compound; symmetry; case; method; remark; result; expt.
PtAg3; R-3m; -; DFT (r2SCAN); -; "a-axis length 2.831 Å; c-axis length 28.59 Å; density 13.02 g/cm3; nearest-neighbor distance averaged over all atoms 2.831 Å; shortest interatomic distance 2.831 Å"; -
Ge1 O8 Si2 Zn2; C2/m; point defect Sb_Si, 10% Sb-doped; DFT (r2SCAN); -; "a-axis length 12.24 Å; unit-cell parameter b 2.840 Å; c-axis length 9.379 Å; average distance from the dopant site to its 6 nearest neighbors 2.112 Å; relative change in volume per atom 1.877 %"; -
Ir2Ni4GaSi (iridium nickel gallium silicide); P-4m2; -; DFT (r2SCAN); -; "a-axis length 3.778 Å; c-axis length 6.743 Å"; -
YHfZn2 intermetallic; P4/mmm; point defect Hg_Zn, site fraction 1/16; DFT (r2SCAN); -; "a-axis length 3.408 Å; c-axis length 6.919 Å; average distance from the dopant site to its 13 nearest neighbors 3.156 Å; relative change in volume per atom 1.033 %"; -
B2 MnPd; -; point defect Ag_Mn, 6.25% Ag-doped; DFT (r2SCAN); not the ground state; "a-axis length 3.115 Å; average distance from the dopant site to its 8 nearest neighbors 2.761 Å; relative change in volume per atom 0.483 %"; -
YRu3AlSn intermetallic; P-6m2; point defect Ga_Al, site fraction 1/6; DFT (r2SCAN); -; "a-axis length 5.582 Å; c-axis length 4.034 Å; average distance from the dopant site to its 6 nearest neighbors 2.539 Å; relative change in volume per atom -0.002 %"; -
Ti2In5 intermetallic; P4/mbm; -; DFT (r2SCAN); -; "a-axis length 10.03 Å; c-axis length 2.990 Å"; a = 10.004, c = 2.998 Å (single crystal, X-ray diffraction)
NaZr2TiF11 (sodium zirconium titanium fluoride); C2/m; -; DFT (r2SCAN); -; "a-axis length 9.206 Å; unit-cell parameter b 6.782 Å; c-axis length 7.842 Å"; -
Co3Cu4 intermetallic; R3m; point defect Au_Cu (site 3 of 4), 6.25% Au-doped; DFT (PBEsol); -; "a-axis length 2.495 Å; c-axis length 43.48 Å; average distance from the dopant site to its 12 nearest neighbors 2.558 Å; relative change in volume per atom 2.250 %"; -
YLuTa2O8; C2; -; DFT (r2SCAN); -; "a-axis length 6.963 Å; unit-cell parameter b 10.91 Å; c-axis length 5.051 Å"; -
BaCa2Au2 intermetallic; Cmc2_1; point defect Rb_Ba, site fraction 1/6; DFT (r2SCAN); -; "a-axis length 4.423 Å; unit-cell parameter b 14.88 Å; c-axis length 9.637 Å; average distance from the dopant site to its 18 nearest neighbors 4.046 Å; relative change in volume per atom 0.062 %"; -
Ag2 Hg1 S2 Se2 Sn1; C2; point defect Br_S, site fraction 1/8; DFT (r2SCAN); -; "a-axis length 13.61 Å; unit-cell parameter b 5.910 Å; c-axis length 5.932 Å; average distance from the dopant site to its 4 nearest neighbors 2.915 Å; relative change in volume per atom 2.030 %"; -
HfSn3S8; Cm; -; r²SCAN+D3(BJ); -; "a-axis length 6.317 Å; unit-cell parameter b 3.654 Å; c-axis length 23.77 Å; density 4.789 g/cm3; nearest-neighbor distance averaged over all atoms 2.558 Å; Hf–neighbour distance averaged over the 6 closest atoms 2.541 Å"; -
Mg2AuGa2 intermetallic; C2/m; point defect Cu_Au, site fraction 1/6; DFT (r2SCAN); -; "a-axis length 9.929 Å; unit-cell parameter b 3.543 Å; c-axis length 11.14 Å; average distance from the dopant site to its 9 nearest neighbors 2.682 Å; relative change in volume per atom -1.564 %"; -
RbK2Mn2F7 (rubidium potassium manganese fluoride); I4/mmm; point defect Fe_Mn, site fraction 1/4; DFT (r2SCAN); not the ground state; "a-axis length 4.203 Å; c-axis length 21.42 Å; average distance from the dopant site to its 6 nearest neighbors 2.070 Å; relative change in volume per atom -0.880 %"; -
TiSn3S2Se6; P3m1; Zr substituting for Ti, 1 in 4; r²SCAN+D3(BJ); -; "a-axis length 3.738 Å; c-axis length 24.42 Å; average distance from the dopant site to its 6 nearest neighbors 2.685 Å; relative change in volume per atom 0.835 %"; -
Al2 As6 B1 Ga3; Cm; -; hybrid DFT (HSE06); -; "a-axis length 20.31 Å; unit-cell parameter b 3.904 Å; c-axis length 6.794 Å; density 4.724 g/cm3; nearest-neighbor distance averaged over all atoms 2.325 Å; lattice angle β of the conventional cell 109.3 °"; -
Sc3Au2Ga4; C2/m; Si substituting for Ga (next to 1 Au and 2 Ga), 1 in 16; DFT (r2SCAN); -; "a-axis length 10.03 Å; unit-cell parameter b 4.397 Å; c-axis length 8.136 Å; average distance from the dopant site to its 3 nearest neighbors 2.513 Å; relative change in volume per atom -0.248 %"; -
Au2GaTe3 (gold gallium telluride); Cc; -; DFT (r2SCAN); -; "a-axis length 7.610 Å; unit-cell parameter b 13.26 Å; c-axis length 7.555 Å; density 7.810 g/cm3; nearest-neighbor distance averaged over all atoms 2.662 Å; lattice angle β of the conventional cell 109.2 °"; -
Ag2Ga3Sn3 intermetallic; C222; -; DFT (r2SCAN); doubtful: the k-mesh, or the interpolation on it, may be too coarse; "a-axis length 6.248 Å; unit-cell parameter b 8.391 Å; c-axis length 6.514 Å"; -
Br1 K5 O2 Pd1; P4/mmm; point defect Cs_K (10-fold site), site fraction 1/20; DFT (r2SCAN); -; "a-axis length 5.254 Å; c-axis length 9.293 Å; average distance from the dopant site to its 2 nearest neighbors 2.712 Å; relative change in volume per atom 1.855 %"; -
CuFeSb (copper iron antimonide); R3m; point defect Mn_Cu (8-fold site), site fraction 1/8; DFT (PBEsol); -; "a-axis length 4.065 Å; c-axis length 19.79 Å; average distance from the dopant site to its 8 nearest neighbors 2.693 Å; relative change in volume per atom -0.120 %"; -
LiSr4Ta3O12 (lithium strontium tantalum oxide); Im-3m; -; hybrid DFT (HSE06); -; "a-axis length 8.044 Å; density 6.968 g/cm3; nearest-neighbor distance averaged over all atoms 2.135 Å; Ta–neighbour distance averaged over the 6 closest atoms 1.975 Å"; -
Al4 As5 In4 Sb3; Cm; -; DFT (r2SCAN); -; "a-axis length 28.14 Å; unit-cell parameter b 4.282 Å; c-axis length 7.433 Å"; -
Ca2CuN2 (calcium copper nitride); I4/mmm; -; DFT (r2SCAN); -; "a-axis length 3.531 Å; c-axis length 12.29 Å"; -
V2O5 (vanadium oxide); P1; -; r²SCAN+D3(BJ); -; "a-axis length 7.433 Å; unit-cell parameter b 7.443 Å; c-axis length 7.432 Å"; -
Mn2FeCo2Ni7; P4mm; -; DFT (r2SCAN); -; "a-axis length 3.508 Å; c-axis length 10.85 Å"; -
Ta2CuAl5 intermetallic; P4/mmm; point defect Zn_Cu, site fraction 1/4; DFT (r2SCAN); -; "a-axis length 3.809 Å; c-axis length 8.547 Å; average distance from the dopant site to its 12 nearest neighbors 2.785 Å; relative change in volume per atom 0.273 %"; -
2H-WTe2; P63/mmc; Ti substituting for W, 5.56% Ti; r²SCAN+rVV10; -; "a-axis length 3.553 Å; c-axis length 14.13 Å; average distance from the dopant site to its 6 nearest neighbors 2.739 Å; relative change in volume per atom 0.171 %"; -
Li2InGaSe4 (lithium indium gallium selenide); I-4; -; DFT (r2SCAN); -; "a-axis length 5.931 Å; c-axis length 11.29 Å"; -
HfWSi (hafnium tungsten silicide); Pnma; point defect Ga_W, site fraction 1/8; DFT (r2SCAN); -; "a-axis length 6.839 Å; unit-cell parameter b 3.556 Å; c-axis length 8.117 Å; average distance from the dopant site to its 6 nearest neighbors 2.647 Å; relative change in volume per atom 0.066 %"; -
Zr2Sn intermetallic; -; (100) slab, ~8 Å thick; DFT (PBEsol); -; "a-axis length 4.072 Å; unit-cell parameter b 8.035 Å; nearest-neighbor distance averaged over all atoms 2.918 Å; vertical distance between the top and bottom atoms 6.397 Å"; -